{"compound": "Mg₄PdZn₂", "space_group": "#166", "system": "manganese atom occupying a magnesium lattice site (7-fold site), 1 in 16", "method": "LDA", "electronic density of states near the Fermi level (within about 0.4 eV) [states/eV per atom]": 0.386, "spin polarization near the Fermi level [%]": -13.41, "net spin magnetic moment per cell [μ_B]": 3.839, "maximum atom-resolved spin moment [μ_B]": 3.571}
{"compound": "Co₄Ni₃", "space_group": "#176", "system": "neutral nickel-site vacancy, 28-atom cell, Ni-rich", "method": "HSE06", "remark": "doubtful: it includes the strain energy of another functional's geometry", "formation energy [eV]": 0.9}
{"compound": "Al₃As₄B₃Sb₂", "space_group": "#156", "method": "r2SCAN", "polycrystalline shear modulus in the Voigt-Reuss-Hill approximation [GPa]": 54.85, "isotropic Young's modulus in the Voigt–Reuss–Hill (VRH) scheme [GPa]": 135.0, "elastic stiffness c11 [GPa]": 151.6, "elastic stiffness c12 [GPa]": 43.93, "elastic stiffness c13 [GPa]": 39.35}
{"compound": "Ga₂SiV₅", "space_group": "#69", "system": "neutral antisite silicon on the gallium sublattice, 32-atom cell", "method": "HISS", "electronic density of states near the Fermi level (within about 0.4 eV) [states/eV per atom]": 0.334}
{"compound": "Ga₃PSb₂", "space_group": "#146", "system": "indium atom occupying a gallium lattice site (site 3 of 4), 1 in 24", "method": "r2SCAN", "substitution energy E_sub [eV]": 0.4}
{"compound": "As₂Mg₂Sr", "space_group": "#164", "method": "BEEF-vdW", "cell volume per atom [Å3/atom]": 26}
{"compound": "RaF2", "space_group": "Fm-3m", "system": "(110) surface, 6.7 Å film", "method": "HSE06", "average nearest-neighbor distance [Å]": 2.687, "geometric slab thickness excluding atomic radii [Å]": 4.300, "shortest nearest-neighbor distance [Å]": 2.655}
{"compound": "Al2O3", "space_group": "P21/c", "system": "(010) surface, 18.0 Å film", "method": "WC", "ionisation energy [eV]": 7.3}
{"compound": "Co₂Hf₂In₅Zr₂", "space_group": "#10", "system": "neutral antisite cobalt on the zirconium sublattice, 33-atom cell", "method": "r2SCAN+rVV10", "electronic density of states near the Fermi level (within about 0.4 eV) [states/eV per atom]": 0.518, "spin polarization near the Fermi level [%]": -2.19, "net spin magnetic moment per cell [μ_B]": 5.591, "maximum atom-resolved spin moment [μ_B]": 2.063}
{"compound": "Ca₂CuSb", "space_group": "#139", "method": "SevenNet-l3i5+D3(BJ) (machine-learned potential)", "polycrystalline shear modulus in the Voigt-Reuss-Hill approximation [GPa]": 16.67, "isotropic Young's modulus in the Voigt–Reuss–Hill (VRH) scheme [GPa]": 45.06, "Poisson's ratio (Voigt–Reuss–Hill average)": 0.351, "longitudinal wave velocity of the polycrystalline aggregate [km s⁻¹]": 4.019, "shear sound speed (polycrystalline) [km s⁻¹]": 1.923, "Debye temperature (elastic) [K]": 221.9}
{"compound": "PtTeCl2", "space_group": "P-1", "system": "sheet, 1 layer", "method": "r2SCAN+rVV10", "me* [m_e]": 0.86}
{"compound": "Hf4VN4", "space_group": "I4/m", "method": "HSE06", "electronic density of states near the Fermi level (within about 0.2 eV) [states/eV per atom]": 0.266}
{"compound": "BaO₆SrWZn", "space_group": "#216", "system": "neutral barium-site vacancy, 40-atom cell, from the pure elements", "method": "HSE06", "remark": "doubtful: it includes the strain energy of another functional's geometry", "formation energy [eV]": 10.9}
{"compound": "GeNbTa", "space_group": "#62", "system": "arsenic atom occupying a germanium lattice site, 1 in 8", "method": "MACE-MPA-0 (machine-learned potential)", "substitution energy E_sub [eV]": -0.2}
{"compound": "LT-GePtTi", "system": "sodium atom occupying a platinum lattice site, 1 in 8", "method": "LDA", "remark": "doubtful", "net spin magnetic moment per cell [μ_B]": 0.091, "maximum atom-resolved spin moment [μ_B]": 0.012}
{"compound": "Br₆CdMn₂", "system": "neutral cadmium-site vacancy in a sheet, 36-atom cell", "method": "PBEsol", "net spin magnetic moment per cell [μ_B]": 38, "maximum atom-resolved spin moment [μ_B]": 4.377}
{"compound": "Rh₅W₃", "space_group": "#38", "system": "neutral rhodium-site vacancy (site 2 of 3), 32-atom cell", "method": "r2SCAN", "average nearest-neighbor outward relaxation at the defect site [Å]": -0.035, "maximum atomic displacement in the host lattice [Å]": 0.094}
{"compound": "AlNi₃TlY", "space_group": "#74", "method": "r2SCAN", "Tl–neighbour distance averaged over the 8 closest atoms [Å]": 2.672}
{"compound": "Nb6WZn", "space_group": "I4/mmm", "system": "neutral W vacancy, 32-atom cell", "method": "MS-PBEl", "electronic density of states near the Fermi level (within about 0.4 eV) [states/eV per atom]": 1.022}
{"compound": "corundum-type In₂O₃", "space_group": "#167", "method": "r2SCAN+rVV10", "cell volume per atom [Å3/atom]": 13, "experimental value": "volume 12.61 Å³/atom (diffraction)"}
{"compound": "CGaMnV", "space_group": "#164", "method": "r2SCAN", "unit-cell parameter a [Å]": 2.903, "length of lattice vector c [Å]": 12.66}
{"compound": "(001) N₃YZr₂ surface", "space_group": "#139", "system": "20.9 Å film", "method": "r2SCAN", "electron work function [eV]": 2.1}
{"compound": "S₈Sn₂TiZr", "space_group": "#10", "system": "tellurium atom occupying a sulfur lattice site (next to 2 Sn and 1 Zr), 1 in 16", "method": "r2SCAN+D3(BJ)", "unit-cell parameter a [Å]": 6.377, "lattice parameter b [Å]": 3.623, "length of lattice vector c [Å]": 11.91, "average bond length at the dopant site (3 nearest neighbors) [Å]": 2.875, "change in cell volume per atom [%]": 3.384}
{"compound": "(001) ordered Ge₀.₂Si₀.₈ surface", "space_group": "#141", "system": "6.8 Å film, hydrogen-capped", "method": "HSE06", "calculated Eg (direct) [eV]": 2.354}